DFT results

| formula | space group | system | functional | result | measured |
|---|---|---|---|---|---|
| In5Al3PSb7 | Pmm2, no. 25 | - | HSEsol | calculated band gap 0.56 eV | - |
| rock-salt RbF | - | - | CHGNet 0.3.0 (machine-learned potential) | volume 24.0 Å³/atom | volume 22.43 Å³/atom (diffraction) |
| Ru2Cu7Al3 | I-4m2, no. 119 | - | r2SCAN meta-GGA | density of states within about 0.4 eV of the Fermi level 0.375 states/eV per atom; spin polarisation near the Fermi level -11.68 %; largest spin moment on one atom 0.626 μB | - |
| Zn3Sb2 | C2/m | -1.2% biaxial strain in the (010) plane | r2SCAN meta-GGA | density of states within about 0.2 eV of the Fermi level 0.031 states/eV per atom; energy relative to the unstrained cell 2.395 meV/atom; mean in-plane stress, positive in tension -1.090 GPa | - |
| Zr3Ir | Pm-3n, no. 223 | - | r2SCAN meta-GGA | formation energy -0.49 eV/atom | - |
| GaAl3P3As | R3m | - | TPSS | calculated band gap 1.39 eV | - |
| Co3PdTe8 | C2/m, no. 12 | - | MS-B86bl | density of states within about 0.4 eV of the Fermi level 0.421 states/eV per atom | - |
| NaAlO2 | P63/mmc | - | HSE06 hybrid DFT | calculated smallest direct gap 3.231 eV; hole mass (harmonic mean over directions) 1.118 m_e | - |
| SrTaNO2 | Pmc21, no. 26 | - | HSE06 hybrid DFT | longest distance from Ta to its first shell of neighbours 2.236 Å | - |
| C18H10Cl2O2S2 | P-1, no. 2 | under 1 GPa pressure | HSE06+D3 | longest distance from O to its first shell of neighbours 1.224 Å; change in volume -7.158 % | - |
| C6N6O3 | P21, no. 4 | under 2 GPa pressure | PBEsol+D3(BJ) | calculated smallest direct gap 2.842 eV | - |
| CaLaPd2As2 | P-3m1, no. 164 | -0.75% biaxial strain parallel to (0001) | r2SCAN meta-GGA | strain normal to the (0001) plane 0.543 % | - |